First-principles data

## OsTiSi (space group P63/mmc)
PBE results
V/N: 14.2 Å³/atom

## VNpB4 (space group Cmmm)
r2SCAN results
theoretical density: 9.04 g/cm³
energy above the lowest-energy combination of other phases: 13 meV per atom
cohesive energy Ec: 6.32 eV/atom
total density of states (TDOS) at EF: 0.37 per eV per atom

## AsClF4 (space group Cmcm)
r²SCAN+D4 results
lattice energy UL: 44.7 kJ/mol

## Hf2EuRbO6 (space group P-31m)
the Hubbard-I limit (on PBEsol, with multiplets scaled to measurement) results
energy to transfer an electron from the filled bands into the 4f shell: 3.1 eV
mean lanthanide oxidation state in the Hubbard-I limit: 3

## WKF7 (space group R3)
r²SCAN+U results
computed minimum direct band gap: 5.07 eV

## VRbF3 (space group P63/mmc)
PBE results
formation energy: -2.60 eV/atom

## Tm3ScS6 (space group R-3)
r2SCAN results
V/N: 24.1 Å³/atom

## Fe4ZnS5 (space group P4/n)
r2SCAN results
maximum on-site magnetic moment: 3.17 μB
volume magnetization μ0M: 0.00 T
ferromagnetic stabilization energy relative to the lowest competing magnetic order: -178.4 meV per magnetic atom

## TlPdZrLi (space group F-43m)
r²SCAN+rVV10 results
formation energy: -0.47 eV/atom

## CPNCl2 (space group Pnma)
r²SCAN+D4 results
theoretical density: 1.92 g/cm³
energy above the lowest-energy combination of other phases: 478 meV per atom

## Ba2ScPaO6 (space group Fm-3m)
r2SCAN results
theoretical density: 6.85 g/cm³
cohesive energy Ec: 6.80 eV/atom

## TaFr2OF5 (space group Cmc21)
HSE06 results
computed energy band gap: 6.76 eV